Simulation summary

Within PET-OMAD-S (machine-learned potential), AlB2-type scandium diboride (at p = 10 GPa) is found to have an elastic constant C44 of 200.1 GPa, a Poisson's ratio (Hill average) of 0.131, a longitudinal speed of sound in a polycrystal of 11.06 km/s, a transverse speed of sound in a polycrystal of 7.203 km/s and an elastic Debye temperature of 1117 K. Experimentally, ScB2 (P6/mmm) at ambient pressure has a Debye temperature of 550 K (calorimetric, low temperature, acoustic modes only convention, low-temperature heat capacity).

WMoCuAl5 [P4/mmm] was studied in PET-OMat-S (machine-learned potential), where its elastic constant C44 equals 98.71 GPa, its Poisson's ratio (Hill average) equals 0.217, its longitudinal speed of sound in a polycrystal equals 6.433 km/s, its transverse speed of sound in a polycrystal equals 3.869 km/s and its elastic Debye temperature equals 519.2 K.

Within PBEsol, strontium carbide-I is found to have an elastic constant C44 of -3.41 GPa.

Within PBEsol, fcc La [Fm-3m] is found to have an elastic constant C44 of 22.30 GPa and a longitudinal speed of sound in a polycrystal of 2.711 km/s. As measured, it has a C44 of 18 GPa (fcc, single crystal, 298 K, metastable fcc phase). As measured, La (hexagonal, P63/mmc) has a longitudinal speed of sound of 2770 m/s (293 K).

Within PET-OMAD-S (machine-learned potential), rhombohedral AlBNSb [R3m] is found to have an elastic constant C44 of 44.18 GPa, a Poisson's ratio (Hill average) of 0.266, a longitudinal speed of sound in a polycrystal of 6.528 km/s, a transverse speed of sound in a polycrystal of 3.687 km/s and an elastic Debye temperature of 502.0 K.

Within PBEsol, cubic ZnIn2 [Fm-3m] is found to have an elastic constant C44 of 11.83 GPa, a Drude plasma energy (mean over directions) of 8.633 eV, a resistivity times mean free path, ρλ (mean over directions) of 8.953 10⁻¹⁶ Ω m², a Poisson's ratio (Hill average) of 0.377, a longitudinal speed of sound in a polycrystal of 3.077 km/s and a transverse speed of sound in a polycrystal of 1.367 km/s.

Ta3NbC4 [I4/mmm] was studied in PET-OMAD-S (machine-learned potential), where its elastic constant C44 equals 103.7 GPa, its Poisson's ratio (Hill average) equals 0.286, its longitudinal speed of sound in a polycrystal equals 6.197 km/s, its transverse speed of sound in a polycrystal equals 3.392 km/s and its elastic Debye temperature equals 506.9 K.

Within PET-OMAD-S (machine-learned potential), hcp Ru [P63/mmc] (at 3 GPa) is found to have an elastic constant C44 of 179.5 GPa, a Poisson's ratio (Hill average) of 0.255, a longitudinal speed of sound in a polycrystal of 6.877 km/s, a transverse speed of sound in a polycrystal of 3.943 km/s and an elastic Debye temperature of 551.9 K. When Ru (P63/mmc) at ambient pressure is measured, the longitudinal speed of sound is 6.78 km/s (single crystal, 295 K), the transverse speed of sound is 3.668 km/s (polycrystal, 293 K) and the Debye temperature is 600 K (0 K). When Ru (hcp, P63/mmc) at ambient pressure is measured, the Poisson's ratio is 0.251. When Ru (hexagonal, P63/mmc) at ambient pressure is measured, the C44 is 181 GPa (single crystal, 298 K).